Calculated properties

Crystal & Symmetry & Case & Functional & Remark & Result & expt. \\
\hline
cubic AuCaSrSb & F$\bar{4}$3m, cubic & - & MACE-MPA-0 (machine-learned potential) & - & longitudinal speed of sound in a polycrystal 3.139 km/s; transverse speed of sound in a polycrystal 1.714 km/s; elastic Debye temperature 185.2 K & - \\
2H delafossite CuGaO$_2$ & - & - & GGA-PBEsol & - & volume 10.9 Å³/atom & CuGaO2 (R-3m): volume 11.32 Å³/atom (diffraction) \\
tetragonal AgNi$_2$Ta & P4/mmm, tetragonal & - & GGA-PBEsol & without LO-TO splitting & highest zone-center phonon 212 cm-1 & - \\
TiPd2 & Immm & - & PET-MAD-S 1.6 (machine-learned potential) & doubtful: it relaxed to a cell whose proportions differ from the given one's by over 8% & volume 15.2 Å³/atom & - \\
rhombohedral GaNb$_2$C & R$\bar{3}$m, rhombohedral & - & PET-MAD-S 1.6 (machine-learned potential) & - & volume 14.5 Å³/atom & - \\
rhombohedral NiSc & R$\bar{3}$m, rhombohedral & - & revTPSS & - & density of states within about 0.4 eV of the Fermi level 0.687 states/eV per atom & - \\
rhombohedral Al$_3$InBAs$_5$ & R3m, rhombohedral & - & PET-OMat-S (machine-learned potential) & - & shear modulus (Hill average) 35.48 GPa; Young's modulus (Hill average) 90.47 GPa; elastic constant C11 111.6 GPa; elastic constant C12 42.17 GPa; elastic constant C13 37.69 GPa; elastic constant C33 147.5 GPa & - \\
trigonal In$_2$NAs & P3m1, trigonal & ε$_{biax}$ = -3% in the (10$\bar{1}$0) plane & GGA-PBEsol & - & density of states within about 0.2 eV of the Fermi level 0.150 states/eV per atom; mean Fermi velocity 4.117 10⁵ m/s; Drude plasma energy (mean over directions) 2.140 eV; resistivity times mean free path, ρλ (mean over directions) 56.60 10⁻¹⁶ Ω m²; energy relative to the unstrained cell 14.48 meV/atom; mean in-plane stress, positive in tension -3.563 GPa & - \\
tetragonal CuV$_2$Si & P4/mmm, tetragonal & - & GGA-PBEsol & - & bulk modulus 200 GPa & - \\
cubic AgW$_3$ & Pm$\bar{3}$m, cubic & - & HSE & - & calculated band gap 0.00 eV & - \\
tetragonal SnCo$_2$Y & I4/mmm, tetragonal & using the YRh$_2$Sn cell parameters & HSE & without LO-TO splitting & highest zone-center phonon 223 cm-1 & - \\
rhombohedral AlGaY$_3$N$_5$ & R3m, rhombohedral & - & r²SCAN & - & formation energy -1.25 eV/atom & - \\
orthorhombic ordered Cs$_{0.5}$Rb$_{0.5}$PbBr$_3$ & Pmn2$_1$, orthorhombic & - & HISS & doubtful: it includes the strain energy of another functional's geometry & energy of mixing from CsPbBr3 and RbPbBr3 in the Pnma structure 0.167 meV/atom & - \\
rhombohedral Cu$_2$AgBa$_2$ & R$\bar{3}$m, rhombohedral & - & GGA-PBEsol & - & formation energy -0.01 eV/atom & - \\
trigonal NbTaHfC$_3$ & P3m1, trigonal & (11$\bar{2}$0) biaxial strain, ε$_∥$ = +2.4%, ε$_⊥$ = 0 & r²SCAN & - & electron-phonon coupling constant λ 0.834; electrons' mean free path at 300 K 3.686 nm & - \\
CaZn2Ag2 & I4/mmm & - & HSE & doubtful: it includes the strain energy of another functional's geometry & formation energy -0.16 eV/atom & - \\